Task: estimate the GLLB-SC result for ordered Cd0.5Zn0.5Se (space group Pmc21).
Answer: theoretical band gap 1.71 eV
When Cd0.5Zn0.5Se (alloy, F-43m) is measured, the band gap is 2.1 eV (experimental value quoted from Adachi's 2009 compilation).

Q: What does rev-vdW-DF2 give for a neutral O vacancy (site 3 of 4) in GeSiO4 (space group P21) (24-atom cell)?
A: The theoretical width of the largest electronic gap close to E_F is 3.838 eV and the theoretical electronic gap between occupied and empty levels is 3.838 eV.